DFT results

Calculations on NiZnGa2 in P-3m1 with PBEsol yield a density of 7.025 g/cm³, a mean distance to the nearest neighbour of 2.400 Å, a lattice constant a of 3.882 Å, a lattice constant c of 4.773 Å and a mean distance from the Ga site to its 6 nearest neighbours of 2.553 Å.
With WC, we obtain for In2Hf3Sr3C2 in No. 115 a computed band gap of 0.00 eV.
Calculations on LiNbO3 in P4mm with PET-MAD-S 1.6 (machine-learned potential) (remark: without LO-TO splitting) yield a highest zone-center phonon frequency of 782 cm-1. When LiNbO3 (R-3) is measured, the highest zone-centre phonon is 738 cm⁻¹ (powder, Raman scattering).
With PBEsol, we obtain for Al2BiLuO6 in No. 225 a volume of 10.1 Å³/atom.
Calculations on B2 TiRu in Pm-3m (at 1.5 GPa) with LDA yield a volume of 13.7 Å³/atom. Measurements on TiRu (Pm-3m) at ambient pressure find a volume of 14.42 Å³/atom (diffraction).
Calculations on In2LaN3 in No. 164 with r2SCAN+rVV10+SOC yield an elastic constant C33 of 285.2 GPa and an elastic constant C44 of 67.36 GPa.
With PBEsol, we obtain for TiNbCo4 in F-43m (+2.4% biaxial strain in the (111) plane) a lattice constant a of 6.682 Å, a density of 8.392 g/cm³, a mean distance to the nearest neighbour of 2.452 Å, a shortest distance from Nb to its first shell of neighbours of 2.724 Å, a longest distance from Nb to its first shell of neighbours of 2.910 Å and a strain normal to the (111) plane of -1.515 %.
Calculations on AgCo2 in No. 140 with PBE (remark: doubtful: it includes the strain energy of another functional's geometry) yield a formation energy of 0.76 eV/atom.
Calculations on ZnMgSe2 in No. 156 (+0.8% biaxial strain in the (0001) plane) with PBEsol yield a computed smallest direct gap of 1.538 eV.
Calculations on InGaSeTe in Ima2 with PBEsol yield a lattice constant a of 6.465 Å, a lattice constant b of 8.085 Å, a lattice constant c of 8.063 Å, a density of 6.164 g/cm³ and a mean distance to the nearest neighbour of 2.700 Å.
With PBE, we obtain for SiGe in No. 25 a volume of 21.9 Å³/atom.
Calculations on a two-dimensional crystal of BiSbSe2Te (+1% uniaxial strain along a shortest lattice vector) with PET-MAD-S 1.6+D3(BJ) (machine-learned potential) yield an energy relative to the unstrained cell of 0.532 meV/atom and a uniaxial stress, positive in tension of 0.555 N/m.
Calculations on AlScN2 in No. 156 with HSEsol yield a computed smallest direct gap of 4.454 eV.
With PBE, we obtain for orthorhombic SRO (+1.2% biaxial strain in the (100) plane) a computed band gap of 0.00 eV. Experimentally, unstrained SrRuO3 (Pnma) has a band gap of 0 eV (a metal, no gap).
Calculations on Al3PAsSb in No. 8 with PBEsol yield a computed smallest direct gap of 0.803 eV.
Calculations on cubic perovskite KSnI3 in Pm-3m (at 2 GPa) with r2SCAN (remark: doubtful: the k-mesh, or the interpolation on it, may be too coarse) yield a lowest optical phonon at the zone centre (negative if imaginary) of -39.09 cm⁻¹.
With LDA, we obtain for wurtzite boron nitride (remark: without LO-TO splitting) a highest zone-center phonon frequency of 1134 cm-1. When BN (hexagonal, AA' stacking, P63/mmc) is measured, the highest zone-centre phonon is 1367 cm⁻¹ (infrared spectroscopy).
Calculations on TlI (thallium iodide) in No. 194 with PET-OMAD-S (machine-learned potential) (remark: doubtful: it includes the strain energy of another functional's geometry) yield a formation energy of -0.64 eV/atom. In the lab, TlI (α) shows a formation enthalpy of -30.2 kcal/mol.
Calculations on Ge2BiSb3Te8 in No. 6 (-0.75% biaxial strain in the (001) plane) with rev-vdW-DF2 (remark: doubtful: the gap is so narrow that the bands may be inverted) yield a hole mass (harmonic mean over directions) of 0.172 m_e.
Calculations on Co2FeSi6 in No. 164 (-1% uniaxial strain along [0001]) with PBEsol yield a density of states within about 0.2 eV of the Fermi level of 0.516 states/eV per atom, an energy relative to the unstrained cell of 0.835 meV/atom and a uniaxial stress, positive in tension of -1.943 GPa.
Calculations on NiPt2CoSi2 in No. 160 with r2SCAN yield a density of states within about 0.2 eV of the Fermi level of 0.615 states/eV per atom.
Calculations on Lu in P63/mmc with PBEsol yield a resistivity times mean free path, ρλ (in the basal plane) of 13.59 10⁻¹⁶ Ω m² and a resistivity times mean free path, ρλ (along c) of 5.877 10⁻¹⁶ Ω m².
Calculations on AuV4Na3 in No. 59 with PBE yield a net magnetic moment of 0.00 μB/atom.
With MACE-MPA-0+D3(BJ) (machine-learned potential), we obtain for TlInP2 in R3m (+2% biaxial strain in the (11-20) plane) a volume of 27.0 Å³/atom.